First-principles data

DFT-PBEsol predicts that CdHgZn2Te4 (Amm2) has a calculated widest gap near the Fermi level of 0.341 eV and a calculated gap between filled and empty levels of 0.341 eV.
r²SCAN0 predicts that a Mg_Si center in wurtzite-derived BeSiN2 (1 of 16 replaced) has a calculated widest gap near the Fermi level of 5.223 eV, a calculated gap between filled and empty levels of 1.145 eV, a net spin moment of the cell of 2 μB and a largest spin moment on one atom of 0.523 μB.
PBE0@PBE gives ordered Cd0.25Zn0.75S0.75Se0.25 (No. 156) a calculated widest gap near the Fermi level of 2.436 eV and a calculated gap between filled and empty levels of 2.436 eV.
DFT (LDA) predicts that ordered In0.8Al0.2P0.8As0.2 (No. 44) has a calculated widest gap near the Fermi level of 0.687 eV and a calculated gap between filled and empty levels of 0.687 eV.
SOGGA11-X predicts that Zn3AsCl3 (Pm) has a calculated widest gap near the Fermi level of 3.603 eV and a calculated gap between filled and empty levels of 3.603 eV.
hybrid DFT (HSE06) predicts that ordered Cd0.25Zn0.75Te (No. 115) has a calculated widest gap near the Fermi level of 1.916 eV and a calculated gap between filled and empty levels of 1.916 eV.
HSE06+D3(BJ) predicts that ordered HfSnS2.5Se1.5 (No. 6) has a calculated widest gap near the Fermi level of 1.196 eV and a calculated gap between filled and empty levels of 1.196 eV.
r²SCAN+SOC gives delafossite ScCuO2 (No. 166) a calculated widest gap near the Fermi level of 2.495 eV and a calculated gap between filled and empty levels of 2.495 eV. As measured, it has an optical gap of 3.88 eV (3-layer polytype, powder, UV-vis absorption spectra).
HISS gives a Vac_Se^× center (next to 1 Hg and 3 Zn) in ordered Cd0.25Hg0.25Zn0.5Se (No. 1) (32-atom simulation cell) a calculated widest gap near the Fermi level of 1.988 eV and a calculated gap between filled and empty levels of 1.988 eV.
GW (G0W0@r²SCAN) gives Y3In3Ga2N8 (No. 6) a calculated widest gap near the Fermi level of 1.469 eV and a calculated gap between filled and empty levels of 1.469 eV.
DFT-PBEsol predicts that an O_i^× center in CdZn5S5Se (No. 146) (24-atom simulation cell) has a calculated widest gap near the Fermi level of 1.733 eV and a calculated gap between filled and empty levels of 1.733 eV.
TM gives MgAu2F8 (No. 14) a calculated widest gap near the Fermi level of 2.252 eV and a calculated gap between filled and empty levels of 2.252 eV.
DD-r²SCANH gives a Sc_Hf center in ferroelectric orthorhombic HfO2 (1 of 8 replaced) a calculated widest gap near the Fermi level of 4.705 eV, a calculated gap between filled and empty levels of 1.820 eV, a net spin moment of the cell of 1 μB and a largest spin moment on one atom of 0.736 μB. As measured, undoped HfO2 (phase not stated) has a band gap of 5.9 eV.
vdW-DF predicts that a Ge_N center (5-fold site) in CsLi2H6N3 (No. 63) (1 of 12 replaced) (remark: doubtful) has a calculated widest gap near the Fermi level of 1.027 eV.
r²SCAN+D4 predicts that a H_i^× center in ordered Cd0.4Zn0.6S0.2Te0.8 (No. 8) (40-atom simulation cell) has a calculated widest gap near the Fermi level of 0.442 eV and a calculated gap between filled and empty levels of 0.000 eV.
hybrid DFT (HSE06) gives a Se_S center (site 2 of 2) in ordered AgAlS1.5Te0.5 (No. 5) (doped with 16.7% selenium) a calculated widest gap near the Fermi level of 2.497 eV and a calculated gap between filled and empty levels of 2.497 eV.